## MgZnO2 [Cm], +0.75% uniaxial deformation along [100]
PBE0@PBE results
computed lowest direct bandgap: 4.314 eV
measured: MgZnO2 (alloy, P63mc): band gap = 4.5 eV (film)